Calculated properties

olivine-type CaGeMgO<sub>4</sub> by DFT-HSE06 → calculated least direct gap 5.53 eV, calculated band gap with spin-orbit coupling 5.53 eV
rhombohedral double perovskite Ba<sub>2</sub>BiO<sub>6</sub>Sb by DFT-HSE06 → calculated least direct gap 3.98 eV
stannic selenide [P2<sub>1</sub>/c] by DFT-HSE06 → calculated least direct gap 2.32 eV; vs measured: SnSe2 (phase not stated): smallest direct gap 1.97 eV (single crystal, 77 K, allowed direct transitions, n-type, optical absorption)
BeClH [Immm] by DFT-HSE06 → calculated least direct gap 5.92 eV
AsSe<sub>2</sub>Te [P1] by DFT-HSE06 → calculated least direct gap 1.15 eV
As<sub>2</sub>Mg<sub>4</sub>O<sub>9</sub> [P-3c1] by DFT-HSE06 → calculated least direct gap 5.58 eV, calculated band gap with spin-orbit coupling 5.55 eV, density 4.45 g/cm³, energy above competing phases 85 meV/atom
Ca2TaMoO6 [P21/c] by r²SCAN+U → calculated least direct gap 2.74 eV
AgBaBiSe<sub>3</sub> [P2<sub>1</sub>/c] by DFT-HSE06 → calculated least direct gap 2.23 eV, density 6.67 g/cm³, energy above competing phases 1 meV/atom
Cd3BeS4 [I-42m] by DFT-HSE06 → calculated least direct gap 2.70 eV, density 4.46 g/cm³, energy above competing phases 38 meV/atom
zinc-blende InAs [F-43m] by DFT-HSE06 → calculated least direct gap 0.43 eV, calculated band gap with spin-orbit coupling 0.30 eV; vs measured: band gap 0.36 eV, band gap 0.36 eV (zinc blende)
Ga<sub>2</sub>SiTe [I-42d] by r²SCANh → calculated least direct gap 1.66 eV, density 4.77 g/cm³, energy above competing phases 22 meV/atom
Cd<sub>2</sub>STe<sub>2</sub>Zn [Cmc2<sub>1</sub>] by DFT-HSE06 → calculated least direct gap 1.95 eV
GeK<sub>2</sub>Te<sub>4</sub>Zn [I-42m] by DFT-HSE06 → calculated least direct gap 1.36 eV
BaCl<sub>4</sub>Zn [Pnna] by r²SCANh → calculated least direct gap 6.17 eV, calculated band gap with spin-orbit coupling 6.15 eV, density 3.31 g/cm³, energy above competing phases -11 meV/atom
tellurium(IV) fluoride [P2<sub>1</sub>2<sub>1</sub>2<sub>1</sub>] by HSE06+D3 → calculated least direct gap 5.74 eV, density 4.33 g/cm³, energy above competing phases -189 meV/atom; vs measured: density 4.22 g/cm³ (orthorhombic, single crystal, pycnometry)
K<sub>5</sub>Na<sub>3</sub>Nb<sub>3</sub>O<sub>24</sub>Ta<sub>5</sub> [P1] by DFT-HSE06 → calculated least direct gap 3.59 eV